Computed values

[PBE] La3YO6 [R-3], -3% biaxial strain in the (0001) plane: out-of-plane strain normal to (0001) = 3.671 %
[PBE+D3+SOC] trigonal Te, +2% isotropic strain within the (0001) plane (remark: without LO-TO splitting): highest optical phonon frequency at Γ = 131 cm^-1 [experimental value: unstrained Te (crystalline tellurium, P3121): highest zone-centre phonon = 142 cm⁻¹ (Raman scattering)]
[GFN1-xTB (tight binding)] B₅AlP₄As₂ [Cm, #8]: mean atomic volume = 13.7 A^3/atom
[PBE] Bi₂RuFeO₆ [R3, #146], +2% isotropic strain within the (0001) plane (remark: doubtful): energy difference ΔE with respect to the unstrained lattice = 6.639 meV/atom, average of the two in-plane principal stresses (tension taken as positive) = 4.236 GPa
[PBEsol] HfGe₄SiN₈ [C2/m, #12], -2.25% strain applied along the [001] axis: directionally averaged hole effective mass (harmonic mean) = 0.479 mₑ, energy difference ΔE with respect to the unstrained lattice = 7.014 meV/atom, uniaxial stress σ (positive in tension) = -9.296 GPa
[CHGNet 0.3.0 (machine-learned potential)] Sr₄MgHf₃O₁₀ [I4̄m2, #119]: mean atomic volume = 17.3 A^3/atom
[rev-vdW-DF2] AlGa₂N₃ [Imm2, #44], +1.5% isotropic strain within the (001) plane: mean atomic volume = 11.4 A^3/atom
[PBEsol] WOs₂Al [Fm3̄m, #225]: mean atomic volume = 14.3 A^3/atom
[SevenNet-l3i5 (machine-learned potential)] CoIr₂Si₆ [P3̄m1, #164] (remark: without LO-TO splitting): highest optical phonon frequency at Γ = 386 cm^-1
[r2SCAN] BaSrTi2O6 [Fm-3m], +0.5% uniaxial strain along [110]: mean atomic volume = 12.4 A^3/atom
[PBEsol] rock-salt AgBr: electron effective mass m* = 0.18 mₑ [experimental value: electron mass = 0.287 m_e (polaron)]
[PBEsol] orthorhombic TiNiSi [Pnma, #62]: mean atomic volume = 12.8 A^3/atom [experimental value: volume = 13.19 Å³/atom (diffraction)]
[PBE+D3(BJ)] InGaTe₂ [P6₃mc, #186]: ΔHf = -0.27 eV per atom
[MACE-MPA-0 (machine-learned potential)] Rb₂SnBr₄Cl₂ [I4/mmm, #139]: mean atomic volume = 35.4 A^3/atom
[MACE-MPA-0 (machine-learned potential)] SnHf₃O₈ [Immm, #71]: mean atomic volume = 12.7 A^3/atom
[r2SCAN] KWO₃ [Pm3̄m, #221]: D_calc = 7.448 g/cc, mean nearest-neighbour distance = 2.124 Å, lattice parameter along the a axis = 3.924 Å, average distance from the K site to its 12 nearest neighbors = 2.774 Å